{"formula": "Ni2Ir5Ge4", "sg": "P3m1, #156", "xc": "r2SCAN meta-GGA", "volume [Å³/atom]": 14.5}
{"formula": "Sr4In2Zn6Sn3Ge5", "sg": "Fmm2", "case": "-0.75% biaxial strain in the (001) plane", "xc": "r2SCAN meta-GGA", "energy relative to the unstrained cell [meV/atom]": 1.003, "mean in-plane stress, positive in tension [GPa]": -0.948}
{"formula": "SnRh6Cr", "sg": "P4/mmm, #123", "xc": "DFT-LDA", "remark": "doubtful: it includes the strain energy of another functional's geometry", "formation energy [eV/atom]": -0.18}
{"formula": "Al3Se2S", "sg": "C2/c", "xc": "SG4", "remark": "doubtful: it includes the strain energy of another functional's geometry", "formation energy [eV/atom]": -0.44}
{"formula": "Ni2Fe", "sg": "Pnma, #62", "xc": "PBEsol+DMFT", "theoretical band gap [eV]": 0.00}
{"formula": "GaAlAu2Se4", "sg": "I-4, #82", "xc": "PET-OMAD-S (machine-learned potential)", "remark": "without LO-TO splitting", "highest zone-center phonon [cm-1]": 328}
{"formula": "akimotoite (MgSiO3)", "sg": "R-3, #148", "case": "-4.5% uniaxial strain along [1-100]", "xc": "DFT (PBEsol)", "electron effective mass [m_e]": 0.40}
{"formula": "Al4CuIrBa2", "sg": "Amm2, #38", "xc": "DFT (PBEsol)", "formation energy [eV/atom]": -0.43}
{"formula": "Zr2O", "sg": "P-3m1, #164", "xc": "PET-OMAD-S (machine-learned potential)", "bulk modulus [GPa]": 160}
{"formula": "n-butane (C4H10)", "case": "-1.2% biaxial strain in the (001) plane", "xc": "HSE06+D3", "theoretical smallest direct gap [eV]": 8.536}
{"formula": "TaZr2Ge6", "sg": "C222, #21", "xc": "MACE-MPA-0 (machine-learned potential)", "volume [Å³/atom]": 17.3}
{"formula": "SrBa3Ti4O12", "sg": "Amm2", "xc": "DFT-LDA", "remark": "doubtful: it includes the strain energy of another functional's geometry", "formation energy [eV/atom]": -3.55}
{"formula": "1T-TiTe2", "sg": "P-3m1, #164", "experiment": "volume = 26.76 Å³/atom (diffraction)", "xc": "DFT-LDA", "volume [Å³/atom]": 24.3}
{"formula": "FeZnO2", "sg": "Pmmm, #47", "xc": "PBEsol+DMFT", "largest lasting moment of a d shell in the paramagnet [μB]": 3.846, "largest instantaneous moment of a d shell [μB]": 3.866}
{"formula": "Ga6N3P2As", "sg": "Pmm2, #25", "xc": "MS-PBEl", "volume [Å³/atom]": 16.0}
{"formula": "C2H2N6O4", "sg": "P21/c, #14", "case": "at 6 GPa", "xc": "r²SCAN+D3(BJ)", "longest distance from C to its first shell of neighbours [Å]": 1.427, "change in volume [%]": -17.71}